First-principles data

formula	space group	case	theory	result	lab value
ordered Al0.25Ga0.75N	P3m1	-0.75% strain applied along the [11-20] axis	GW (G₀W₀@PBE)	theoretical electronic band gap 3.6 eV	Al0.25Ga0.75N (alloy, amorphous): optical gap = 4.1 eV (film, from transmission cutoff near 300 nm, UV-visible transmission)
SiGe	Pmma	+1.8% shear strain between [010] and [100]	DFT (PBEsol)	lowest q = 0 optical phonon frequency ν_opt (minus sign if imaginary) 92.47 cm-1	-
ZnMn4O8	C2/m	biaxially strained by +2.4% in the (001) plane	CHGNet 0.3.0 (machine-learned potential)	strain energy E_s 8.303 meV/atom; half-trace of the in-plane stress tensor (compression negative) 4.642 GPa	-
CsCu2Br3	Cmcm	-	DFT (PBEsol)	lattice constant a 10.38 Å; length of lattice vector b 12.67 Å; cell parameter along the c axis 5.226 Å; crystal density 4.829 g/cm^3; average nearest-neighbor distance 2.616 Å; minimum distance from Cu to its nearest neighbors 2.397 Å	a = 9.871, b = 12.348, c = 5.813 Å (diffraction, on the paper's own axes)